Simulation summary

PBE0@PBE predicts that a (11-20)-oriented surface of GeSi5 (space group P3m1, #156) (5.9 Å film, hydrogen-capped) has a calculated bandgap of 2.82 eV.
r2SCAN predicts that the (11-20) surface of WN2 (space group P-6m2) (7.2 Å film) has an average nearest-neighbor distance of 1.592 Å, a z_max − z_min of the slab's atomic positions of 5.725 Å and a minimum distance between any two atoms of 1.342 Å.
revPBE gives La2InGaO6 (space group R-3) (remark: doubtful: the cell and its end members may not have kept one structure) a mixing energy relative to LaGaO3 and LaInO3 in the R-3c structure of 10.04 meV per atom.
PW91 gives AlInSc2O6 (space group R3) a volume per atom of 11.4 Å3/atom.
LDA gives Ni substituting for Zn (site 1 of 3) in Mg3Zn5O8 (space group Amm2) (20% Ni) a lattice constant a of 3.206 Å, a length of lattice vector b of 12.81 Å, a cell parameter along the c axis of 8.844 Å, an average distance from the impurity site to the 4 nearest atoms of 1.918 Å and a change in average atomic volume of -0.914 %.
PBE gives Cs2SnBrCl2I3 (space group Cm, #8) a heat of formation of -1.27 eV per atom.
PBE gives the (100) surface of TaVN2 (space group Imm2) (8.6 Å film) an average nearest-neighbor distance of 2.070 Å, a z_max − z_min of the slab's atomic positions of 7.108 Å and a minimum distance between any two atoms of 1.968 Å.
r2SCAN gives substitutional Al on the Cd site in a sheet of CdI2 (under +2.25% of biaxial strain in its plane, 25% Al) an E_vac − E_CBM of 4.31 eV.
PBEsol gives a (11-20)-oriented surface of ordered In0.5Ga0.5Sb (space group P3m1, #156) (4.5 Å film) an average nearest-neighbor distance of 2.647 Å, a z_max − z_min of the slab's atomic positions of 3.021 Å and a minimum distance between any two atoms of 2.604 Å.
MACE-MPA-0 (machine-learned potential) gives a neutral Te vacancy in 2H-MoTe2 (space group P63/mmc) (24-atom cell, Te-rich) (remark: doubtful: it includes the strain energy of another functional's geometry) a formation enthalpy of 2.25 eV.
PBE+D3(BJ) predicts that In2GaTe4 (space group P3m1, #156) has a heat of formation of -0.20 eV per atom.
HSE06@PBE predicts that the (100) surface of Ga2AlAsSb2 (space group Imm2) (4.3 Å film) has an E_vac − E_CBM of 3.89 eV.
RPBE gives a (110)-oriented surface of B2 AlRu (6.4 Å film) an E_vac − E_F of 4.66 eV.
PBE gives a sheet of Sb3AsP3I3 (remark: doubtful) an E_vac − E_CBM of 4.81 eV.
PBE gives a (110)-oriented surface of B2 NiMn (space group Pm-3m, #221) (6.1 Å film) (remark: doubtful: it includes the strain energy of another functional's geometry) a surface energy σ of 1.75 J/m².
PBEsol gives a neutral As vacancy in Ga3PAsSb (space group Imm2) (30-atom cell) an average outward movement of the atoms coordinating the defect site of -0.243 Å and a maximum change in position of a host atom of 0.631 Å.
LDA gives a neutral Si-on-Ge antisite (site 1 of 2) in Si2CGe (space group R3m) (32-atom cell) an average outward movement of the atoms coordinating the defect site of -0.040 Å and a maximum change in position of a host atom of 0.069 Å.
r2SCAN predicts that Ga2Al2SnO8 (space group C2/m) has a calculated largest eigenvalue gap in the neighborhood of the Fermi level of 3.725 eV and a calculated occupied-unoccupied gap of 3.725 eV.
r2SCAN gives a neutral In-on-K antisite in KInS2 (space group R-3m) (28-atom cell, from the pure elements) (remark: doubtful: it includes the strain energy of another functional's geometry) a formation enthalpy of 2.05 eV.
EAM (force field) predicts that C14 TaCo2 has a volume per atom of 13.0 Å3/atom. In the lab, TaCo2 (Fd-3m) shows a volume of 12.59 Å³/atom (diffraction).
WC predicts that the (110) surface of LiPd2Sb (space group Fm-3m) (6.8 Å film) has a surface energy σ of 1.00 J/m².
r2SCAN gives a (11-20)-oriented surface of ordered Mg0.5Zn0.5O (space group P3m1, #156) (8.2 Å film) an E_vac − E_CBM of 3.19 eV.
PBEsol gives a neutral Al vacancy (site 2 of 3) in TiTaAl6 (space group Cmmm) (32-atom cell) a N(E) within ~0.4 eV of E_F of 0.442 states/eV per atom.
PBE+D3 predicts that a sheet of BiSbSeTe2 (space group C2/m, #12) (2 layers) has a directionally averaged hole effective mass (harmonic mean) of 0.333 m₀.